MACE-MPA-0 (machine-learned potential) run on Al3P2As (No. 156) finished: elastic constant C44 = 36.33 GPa, Poisson's ratio (Hill average) = 0.307, Vickers hardness (empirical estimate) = 6.203 GPa, longitudinal speed of sound in a polycrystal = 7.250 km/s, transverse speed of sound in a polycrystal = 3.828 km/s, elastic Debye temperature = 458.2 K
Tersoff (force field) run on Si3C (P-4m2), +3.6% biaxial strain in the (001) plane, other dimensions held finished: energy relative to the unstrained cell = 35.81 meV/atom, mean in-plane stress, positive in tension = 10.33 GPa
LDA run on Ga3PAs2 (No. 25), +3% biaxial strain in the (100) plane finished: calculated smallest direct gap = 0.154 eV
PBE+D3(BJ) run on B2NP (No. 35), at 1.5 GPa finished: lattice constant a = 2.818 Å, lattice constant b = 6.784 Å, lattice constant c = 5.018 Å, density = 2.306 g/cm³, mean distance to the nearest neighbour = 1.556 Å, shortest distance from P to its first shell of neighbours = 1.771 Å
AM05 run on RePtSb (rhenium platinum antimonide) (No. 216), on the lattice of MnPtSb finished: net moment = 0.40 μB/atom
HSE06@PBE run on indium monotelluride, nanosheet, on the lattice of InSe finished: electron affinity = 3.38 eV
r²SCAN0 run on CaMg3H8 (calcium magnesium hydride) (No. 71) finished: calculated band gap = 4.88 eV
r²SCAN+D3(BJ) run on rock-salt lithium chloride (No. 225) finished: volume = 16.0 Å³/atom; vs experimental value: volume 17.00 Å³/atom (diffraction)
PBE+D2 run on ordered AlAs0.75P0.25 (No. 215) finished: volume = 21.9 Å³/atom
PBEsol run on LaYAl2O6 (lanthanum yttrium aluminum oxide) (No. 44), -3% uniaxial strain along [001] finished: energy relative to the unstrained cell = 10.64 meV/atom, uniaxial stress, positive in tension = -10.66 GPa
PBEsol run on ordered SnGe0.5Si1.5N4 (No. 6), +3.6% biaxial strain in the (001) plane finished: energy relative to the unstrained cell = 23.62 meV/atom, mean in-plane stress, positive in tension = 8.433 GPa
LDA run on RuPtCu2Al8 intermetallic (No. 21), -2.25% biaxial strain in the (001) plane finished: density of states within about 0.4 eV of the Fermi level = 0.401 states/eV per atom, energy relative to the unstrained cell = 10.89 meV/atom, mean in-plane stress, positive in tension = -5.793 GPa
PBE run on hexagonal GaInO3 finished: calculated smallest direct gap = 1.838 eV; vs experimental value: GaInO3 (β-Ga2O3 type, C2/m): band gap 3.3 eV (approximate)
PBEsol run on ordered SnS0.5Se0.5, nanosheet finished: ionization energy = 4.29 eV
HSE06 run on ordered GaTe0.5Se0.5, nanosheet, +1% biaxial strain in its plane (remark: doubtful) finished: electron affinity = 3.92 eV
PBE run on YSi2VO8 (No. 119) finished: mean electron mass = 3.09 m_e